DFT results

We ran r2SCAN+rVV10 on AcRh3B (Pm-3m) and found that its ρ is 11.38 g/cc, its E_hull (compound itself excluded from the hull) is -26 meV atom⁻¹, its cohesion energy is 6.17 eV atom⁻¹ and its density of states at the Fermi energy is 0.54 per eV per atom.
We ran r2SCAN on Be₂ThN₂ (P-3m1) and found that its average volume per atom is 10.2 Å3/atom.
When K2AsF5 (Cmcm) is calculated with r2SCAN, the magnetic moment is 0.00 μB/atom.
When the (100) surface plane of Rh₂O₃(II) is calculated with r2SCAN, the surface energy γ is 1.57 J/m².
In the lab, PbO (Pbcm) shows a band gap of 2.67 eV (orthorhombic, 300 K, indirect). We ran r2SCAN+rVV10 on orthorhombic PbO and found that its calculated electronic band gap is 2.43 eV.
We ran HSE (33% exact exchange) defect energies in mass action on ZnTe with As impurities at 10^17.9 cm⁻³, grown at 700 °C under conditions corresponding to 0.5 on a scale from anion-poor (0) to anion-rich (1) and found that its log₁₀(p/cm⁻³) is 17.76, its decimal logarithm of the compensation charge density in cm⁻³ is 12.16 and its supersaturation Δμ is -0.307 eV.
When Hf₂CoCu (Fm-3m) is calculated with r2SCAN, the highest magnetic moment on any atom is 1.50 μ_B, the magnetization is 0.08 T, the Fermi-level spin polarization magnitude is 14 % and the FM stabilisation energy against the most favourable competing order is 61 meV per magnetic atom.
When EuCd₂As₂ (P-3m1) is calculated with r2SCAN+rVV10, the formation energy is -0.78 eV atom⁻¹.
When MgScAlO4 (P2/m) is calculated with PBE, the formation energy is -3.09 eV atom⁻¹.
We ran r2SCAN on SrIr₂Si₂ (I4/mmm) and found that its ρ is 9.84 g/cc, its E_hull (compound itself excluded from the hull) is -122 meV atom⁻¹, its cohesion energy is 6.03 eV atom⁻¹ and its density of states at the Fermi energy is 0.24 per eV per atom.
Experimentally, PdTl2 (I4/mcm) has a volume of 21.58 Å³/atom (diffraction). We ran r2SCAN on PdTl₂ (P-3m1) and found that its average volume per atom is 25.4 Å3/atom.
We ran HSE06, with the vacuum from r2SCAN+rVV10 on the (0001) surface plane of TlScSe₂ (R-3m) and found that its ionisation energy calculated with HSE06 is 3.37 eV and its electron affinity χ of the lowest-energy surface calculated with HSE06 is 2.47 eV.
We ran r2SCAN on the (110) surface plane of LiZnTa₄O₁₂ (Cmmm) and found that its surface energy γ is 0.83 J/m².
When Ta₆AsSe (P2₁/m) is calculated with r2SCAN, the ρ is 14.17 g/cc, the E_hull (compound itself excluded from the hull) is 63 meV atom⁻¹, the cohesion energy is 6.98 eV atom⁻¹ and the density of states at the Fermi energy is 0.42 per eV per atom.
We ran r2SCAN+rVV10 on CsRu₂P₂ (P4/mmm) and found that its magnetic moment is 0.00 μB/atom.
We ran VASP (PBEsol with hybrid band edges) on a crystal of GaAs with beryllium doping of 10^17 per cm³, thermally annealed at 550 °C following 650 °C growth at anion share 0.4 under hydrogen at 10^−1 bar (remark: an upper limit) and found that its decimal logarithm of the compensation charge density in cm⁻³ is 12.
In experiments on Nb0.5Re0.5 (alloy, σ, P42/mnm), the density is 14.4 g/cm³. When NbRe (Pm-3m) is calculated with PBE, the ρ is 14.13 g/cc, the E_hull (compound itself excluded from the hull) is -140 meV atom⁻¹, the cohesion energy is 7.70 eV atom⁻¹ and the density of states at the Fermi energy is 0.26 per eV per atom.
We ran r2SCAN on Cu₂WTe₄ (I-42m) and found that its ρ is 6.65 g/cc, its E_hull (compound itself excluded from the hull) is 5 meV atom⁻¹ and its cohesion energy is 3.64 eV atom⁻¹.
When LuAuIn (P-62m) is calculated with r2SCAN+rVV10, the formation energy is -0.81 eV atom⁻¹.
We ran r2SCAN+rVV10 on CsAlS2 (I-42d) and found that its ρ is 3.33 g/cc, its E_hull (compound itself excluded from the hull) is 79 meV atom⁻¹ and its cohesion energy is 4.15 eV atom⁻¹.
We ran HSE (33% exact exchange) with PBEsol spin-orbit shift on GaSb, doped with 10^19.52 cm⁻³ Zn, grown at 550 °C with anion share 0.5 and found that its acceptor binding energy is 0.0106 eV.
When ordered Cs₀.₆Li₀.₄F (I4/mmm) is calculated with r2SCAN, the self-trapped hole (STH) level above Ev is 5.21 eV and the self-trapping energy for holes is 2.04 eV.
When β-ThSi₂ is calculated with PBE, the magnetic moment is 0.00 μB/atom.
We ran optB86b-vdW on InSbO4 (P-421m) and found that its average volume per atom is 12.5 Å3/atom.